CsNdCdTe3 (space group Cmcm) | hybrid DFT (HSE06) (remark: 4f levels left out) | calculated smallest direct gap: 2.22 eV | calculated band gap including spin-orbit coupling: 1.90 eV
ZrFe₅Ge (space group P6₃/mmc) | DFT (r2SCAN) | cell volume per atom: 13.8 Å³/atom
TiCrIr2 (space group I4/mmm), (102) surface | DFT (r2SCAN) | work function Φ: 4.11 eV
CrPt (space group C2/m) | DFT (r2SCAN) | crystal density: 13.89 g/cc | energy above the convex hull of competing phases: 229 meV/atom | cohesive energy (E_coh): 4.83 eV/atom | total DOS at the Fermi energy: 0.72 per eV per atom
TcNi₂B₂ (space group Pmmn), (112)-oriented surface, NM calculation | DFT (r2SCAN) | work function Φ: 5.27 eV
MgCdGe2P4 (space group I-4), light: 520, lifetime: 1, gap: HSE06, bands: semilocal | a photovoltaic cell's simulation (drift-diffusion, with HSE06's gap and AMSET on r2SCAN's bands) | PCE under a 520 nm laser: 57.8 % | open-circuit voltage under 520 nm laser illumination: 1.67 V | J_sc/P_in (520 nm laser): 399 mA/W | fill factor under 520 nm laser illumination: 87 %
fluorite-type CoSi₂ | DFT-PBEsol | ΔH_f: -0.58 eV/atom [measured: formation enthalpy -98.7 kJ/mol, or -0.341 eV/atom (powder, 298 K, Knudsen effusion mass spectrometry)]
Sc₂Zr₂Ta₇C₉ (space group R3̄m) | DFT (r2SCAN) | crystal density: 10.92 g/cc | energy above the convex hull of competing phases: 4 meV/atom | cohesive energy (E_coh): 8.01 eV/atom | total DOS at the Fermi energy: 0.16 per eV per atom
Zr₃Co₃GeSi₂ (space group P6̄2m), double counting: fixed, bands: pbesol, kelvin: 600 | PBEsol+DMFT at 600 K with a fixed double counting, paramagnetic | E_g (DMFT, paramagnetic): 0.0 eV | correlation-induced mass enhancement calculated with DMFT: 1.56 | DMFT Sommerfeld coefficient C_el/T per formula unit: 32.0 mJ/(mol K²) | maximum persistent local moment μ_loc (one Cartesian component, paramagnetic DMFT): 0.44 Bohr magnetons | max. local √⟨m_z²⟩ (DMFT): 1.50 Bohr magnetons
SrGe₄ (space group P2₁/m) | r2SCAN+rVV10 | ΔH_f: -0.26 eV/atom
Cs₂Se₂O₇ (space group P1) | DFT (r2SCAN) | total magnetic moment per atom: 0.00 μB per atom
AgCo₃Ru₄O₁₂ (space group Im3̄), (321)-oriented surface | DFT (r2SCAN) | surface energy: 1.57 J/m²
Ti3CrCo4Si4 (space group P-62m) | DFT (r2SCAN) (remark: the magnetic order is undecided) | total magnetic moment per atom: 0.12 μB per atom
BaRhI6 (space group P-1), no spin | DFT (r2SCAN) | ΔH_f: -0.92 eV/atom
NbMnFeAl (space group F4̄3m), (110)-oriented surface | DFT (r2SCAN) | surface energy: 2.02 J/m²
ZnZrTe₃ (space group Pm) | r2SCAN+rVV10 | cell volume per atom: 29.6 Å³/atom